DFT results

Compound, Space group, System, Functional, Remark, Calculated bandgap [eV], lab value
BaHgSe2, Cmc21, -, G0W0 with spin-orbit coupling, -, 1.8, BaHgSe2 (Pmc21): band gap = 1.56 eV (optical diffuse reflectance spectroscopy)
NaAlSe2, I4/mcm, -, GW (G0W0@r²SCAN), -, 4.0, -
Li2TiTeO6, Pnn2, -, r²SCAN, -, 3.0, band gap = 3.67 eV
CuC4N3, Ima2, -, HSE, -, 4.0, -
LiNi2O4, Imma, -, r²SCAN+U, -, 0.5, -
YSnSbO6, P312, -, HSE, -, 5.1, -
Sb2O3, P21/m, -, HSE, -, 3.7, "Sb2O3 (senarmontite, Fd-3m): band gap = 4.2 eV"
TlHS, Cmc21, -, HSE06+D3, -, 1.8, -
MoO2, I41/amd, -, r²SCAN, -, 0.0, -
cubic antiperovskite Sr3BiN, -, -, DD-r²SCANH with spin-orbit coupling, -, 0.8, "optical gap = 0.89 eV (at an unstated temperature, by diffuse reflectance, on a powder)"
KNa(CN)2, R-3m, -, HSE, -, 6.9, -
Li3H2F, P-3m1, -, DD-r²SCANH, -, 7.2, -
PaBO4, I41/amd, -, r²SCAN, -, 3.0, -
BiVO4, Pmn21, -, r²SCAN, -, 2.9, -
SrSiN2, Cmce, -, r²SCAN, -, 3.1, "SrSiN2 (P21/c): band gap = 4.2 eV (powder, diffuse reflectance)"
ZnIn4SeS4, R3m, -, HSE, -, 0.7, -
anatase-type ZrO2, I41/amd, -, r²SCAN+rVV10, -, 4.5, ZrO2 (P21/c): band gap = 5.5 eV
Y2Ti2O7, P21, -, PBE0, -, 5.6, -
Ga2ICl7, C2, -, HSE, -, 3.1, -
KB2F7, C2, -, HSE, -, 10.9, -
Y2BiThO4, P4/mmm, -, r²SCAN+rVV10, -, 0.0, -
SnO, P21/c, -, HSE, -, 2.1, SnO (P4/nmm): band gap = 0.7 eV
NaPSe2, Pm, -, r²SCANh, -, 0.5, -
CsAlH4, I41/amd, -, HSE, -, 5.4, -
TlMgMoO4(OH), Pna21, nonmagnetic calculation, r²SCAN+rVV10, -, 3.1, -
LuBi(BO3)2, R-3, -, HSE, -, 5.2, -
Ca2PdTiO6, P21/c, -, QSGW, -, 2.3, -
AgAuS, Cmcm, -, HSE, -, 1.2, -
GeOsS, Pmn21, -, HSE, -, 1.0, -
OsBeGe, I4mm, -, r²SCAN, -, 0.6, -
SmBiB2O6, P-1, -, HSE, 4f levels left out, 5.0, -
LN-type ZnTiO3, -, -, GW (G0W0@r²SCAN), -, 4.9, ZnTiO3 (R-3): band gap = 3.1 eV